DFT results

* tetragonal RuZr2Ge2 [P4/mbm], [110] axis strained uniaxially by -0.5%: MACE-MPA-0 (machine-learned potential) (remark: doubtful: it relaxed to a cell whose proportions differ from the given one's by over 8%) volume 17.5 Å³/atom
* tetragonal Mo2PbSrO8 [I-4]: r2SCAN formation energy -2.42 eV/atom
* γ-InSe [R3m], -2% uniaxial strain along [1-100]: rev-vdW-DF2 volume 29.6 Å³/atom
* tetragonal GeS2 [P4_2/nmc], [001] axis strained uniaxially by +2%: r²SCAN0 calculated band gap 3.33 eV [experimental value: unstrained GeS2 (phase not stated): band gap 3.4 eV]
* monoclinic Ta2O5 [C2/m], P = 12 GPa: TPSSh calculated smallest direct gap 3.118 eV, median energy of the optical transitions 8.268 eV [experimental value: Ta2O5 (Amm2) at ambient pressure: band gap 4.0 eV (powder, diffuse reflectance)]
* ZrMo2S8 [C2/m]: LDA density of states within about 0.4 eV of the Fermi level 0.265 states/eV per atom
* tetragonal ZnPbTe2 [I-42d]: PBEsol hole mass (harmonic mean over directions) 0.575 m_e
* rhombohedral Pb3Si13 [R3m]: r2SCAN formation energy 0.25 eV/atom
* tetragonal AgPdCaSi2 [I-4m2]: WC density of states within about 0.2 eV of the Fermi level 0.435 states/eV per atom
* triclinic NiCo3Ti2SiGe3 [P1], [100] axis strained uniaxially by -2%: r2SCAN volume 13.3 Å³/atom
* rhombohedral AgK2Rb3Sb2 [R-3m]: PBEsol volume 38.1 Å³/atom
* Ca2CdPBi [Cmc21], -2.25% uniaxial strain along [100]: GW (G0W0 from r²SCAN) calculated smallest direct gap 0.858 eV
* α-cristobalite GeO2 [P41212]: PBEsol volume 14.8 Å³/atom [experimental value: GeO2 (P42/mnm): volume 9.23 Å³/atom (diffraction)]
* trigonal Hf2C [P-3m1]: HSEsol density of states within about 0.2 eV of the Fermi level 0.473 states/eV per atom, mean Fermi velocity 4.314 10⁵ m/s
* tetragonal Au2AsPS8 [P-4]: TM hole mass (harmonic mean over directions) 1.025 m_e
* rhombohedral ordered GeS0.5Te0.5 [R3m], (0001) in-plane biaxial strain of +0.75%: optB88-vdW calculated band gap 0.73 eV
* tetragonal ReNb8 [I4/mmm], P = 12 GPa: PBEsol+DMFT largest lasting moment of a d shell in the paramagnet 0.113 μB, largest instantaneous moment of a d shell 1.728 μB, mass enhancement of the quasiparticles 1.095
* orthorhombic NiPtCoMn [Pmmm]: PBEsol lattice constant a 3.597 Å, lattice constant b 3.615 Å, lattice constant c 3.667 Å, density 12.80 g/cm³, mean distance to the nearest neighbour 2.550 Å
* monoclinic ordered Ga0.5Al0.5Bi [Cm]: PBEsol energy relative to the I-42d order -1.459 meV/atom
* tetragonal Pt2Fe5Mn [I4/mmm], in the MnFe5Co2 lattice: LAK magnetic moment 2.29 μB/atom
* rhombohedral CrSiTe3 [R-3]: r²SCAN+rVV10 volume 28.0 Å³/atom
* AgRhSi2 [P21/m]: r2SCAN density of states within about 0.2 eV of the Fermi level 0.256 states/eV per atom
* cubic BiSnAu [P-43m]: PET-OMat-S (machine-learned potential) (remark: without LO-TO splitting) highest zone-center phonon 132 cm-1
* orthorhombic AgNiF4 [Cmmm]: vdW-DF-C09 magnetic moment 0.20 μB/atom